crystal; symmetry; case; experiment; theory; net magnetic moment [μB per atom]
C14 ScFe2; P6_3/mmc; FM; ScFe2 (P63/mmc): net moment = 0.967 μB/atom (at 4.2 K, by magnetometry); LDA; 0.75
VNbO4; Cmmm; -; -; PBEsol; 0.30